Computed values

In2Ga4Sb3As3 (space group P3m1) was studied in PET-OMat-S (machine-learned potential) (remark: without LO-TO splitting), where its highest optical phonon frequency at Γ equals 236 cm⁻¹.
orthorhombic CrB was studied in DFT (PBEsol) (remark: without LO-TO splitting), where its highest optical phonon frequency at Γ equals 841 cm⁻¹.
nickeline (NiAs) (space group P63/mmc) (-1.6% biaxial strain in the (0001) plane) was studied in DFT (PBE) (remark: without LO-TO splitting), where its highest optical phonon frequency at Γ equals 258 cm⁻¹.
BaTe3 (space group P-42_1m) ([100] axis strained by +2.4%, remaining dimensions unchanged) was studied in PET-OMat-S (machine-learned potential) (remark: without LO-TO splitting), where its highest optical phonon frequency at Γ equals 137 cm⁻¹.
ZrSi5N8 (space group I-4) (on the lattice of GeSi5N8) was studied in DFT (PBE) (remark: without LO-TO splitting), where its highest optical phonon frequency at Γ equals 1020 cm⁻¹.
hexagonal diamond Si (uniaxially strained by -0.5% along [1-100]) was studied in DFT-LDA (remark: without LO-TO splitting), where its highest optical phonon frequency at Γ equals 516 cm⁻¹. In the lab, unstrained Si (4-layer polytype, P63/mmc) shows a highest zone-centre phonon of 516 cm⁻¹ (powder, Raman at room temperature).
Within revPBE, Mg2PdZn (space group P4/mmm) (+0.5% uniaxial strain along [001]) (remark: without LO-TO splitting) is found to have a highest optical phonon frequency at Γ of 262 cm⁻¹.
Within DFT (PBE), anatase TiO2 (space group I4_1/amd) (remark: without LO-TO splitting) is found to have a highest optical phonon frequency at Γ of 601 cm⁻¹. In the lab, TiO2 (I41/amd) shows a highest zone-centre phonon of 639 cm⁻¹ (anatase, powder, Raman).
MnOsSn (space group P6_3/mmc) was studied in SevenNet-0 (machine-learned potential) (remark: without LO-TO splitting), where its highest optical phonon frequency at Γ equals 202 cm⁻¹.
ordered PdGe0.5Si0.5 (space group Pmc2_1) was studied in PET-OMAD-S (machine-learned potential) (remark: without LO-TO splitting), where its highest optical phonon frequency at Γ equals 344 cm⁻¹.
TiIrO4 (space group Cmmm) (uniaxially strained by -2% along [001]) was studied in DFT (PBEsol) (remark: without LO-TO splitting), where its highest optical phonon frequency at Γ equals 775 cm⁻¹.
Within PET-MAD-S 1.6 (machine-learned potential), ordered Zr0.25Ti0.75Si (space group Pm) (remark: without LO-TO splitting) is found to have a highest optical phonon frequency at Γ of 436 cm⁻¹.
An atomically thin sheet of PbTe (using the SnTe cell parameters) was studied in DFT-LDA (remark: without LO-TO splitting), where its highest optical phonon frequency at Γ equals 127 cm⁻¹.
Si2CGe (space group Pmm2) was studied in optB88-vdW (remark: without LO-TO splitting), where its highest optical phonon frequency at Γ equals 588 cm⁻¹.
Within r2SCAN meta-GGA, L12 Pd3Sn (space group Pm-3m) (uniaxially strained by +1% along [111]) (remark: without LO-TO splitting) is found to have a highest optical phonon frequency at Γ of 199 cm⁻¹.
1T-PtSe2 (space group P-3m1) (-1.5% biaxial strain in the (0001) plane) was studied in DFT-LDA (remark: without LO-TO splitting), where its highest optical phonon frequency at Γ equals 226 cm⁻¹.